{"formula": "ordered Sc0.75Al0.25N", "sg": "P-43m, No. 215", "xc": "r2SCANh", "remark": "doubtful: it includes the strain energy of another functional's geometry", "enthalpy of mixing ΔH_mix from the F-43m end members AlN and ScN [meV/atom]": 80.86}
{"formula": "ordered InP0.4As0.4Sb0.2 (100)", "sg": "Imm2, No. 44", "case": "6.6 Å thin film", "xc": "DFT (PBE)", "electron affinity [eV]": 4.38}
{"formula": "alpha-cristobalite germanium dioxide (100)", "case": "7.4 Å thin film", "xc": "DFT (PBE)", "electron affinity [eV]": 4.77}
{"formula": "Bi2Sb2SeSTe4", "sg": "Cm", "xc": "PET-OMAD-S (machine-learned potential)", "V/N [Å^3/atom]": 30.6}
{"formula": "TiMo", "sg": "Cmmm, No. 65", "xc": "SevenNet-0 (machine-learned potential)", "V/N [Å^3/atom]": 16.1}
{"formula": "K2CaC2O6", "sg": "C2/m, No. 12", "case": "neutral K vacancy (V_K), 33 atoms per supercell, pure elements as reference", "xc": "MACE-MPA-0+D3(BJ) (machine-learned potential)", "defect formation enthalpy ΔH_f [eV]": 3.55}
{"formula": "LuTiB4", "sg": "Immm, No. 71", "xc": "DFT (LDA)", "remark": "doubtful: it includes the strain energy of another functional's geometry", "enthalpy of mixing ΔH_mix from the P6/mmm end members LuB2 and TiB2 [meV/atom]": 64.48}
{"formula": "Sn3PtSe8", "sg": "C2/m, No. 12", "xc": "vdW-DF-cx", "direction-averaged hole mass m_h (harmonic mean) [m₀]": 0.240}
{"formula": "BiInSe3", "sg": "R3m", "case": "sheet, 3 layers", "experiment": "BiInSe3 (alloy, R-3m): band gap 0.85 eV (film, optical)", "xc": "HSE06@PBE", "calculated band gap [eV]": 0.93}
{"formula": "TaWGe2Si2 (010)", "sg": "Amm2, No. 38", "case": "9.3 Å thin film", "xc": "DFT (PBE)", "N(E) within ~0.2 eV of E_F [states/eV per atom]": 0.588}
{"formula": "Hf2TiC3 (10-10)", "sg": "P-3m1, No. 164", "case": "5.6 Å thin film", "xc": "DFT (r2SCAN)", "N(E) within ~0.2 eV of E_F [states/eV per atom]": 0.456}
{"formula": "WC-type niobium nitride (11-20)", "case": "14.8 Å thin film", "xc": "PW91", "N(E) within ~0.2 eV of E_F [states/eV per atom]": 0.357}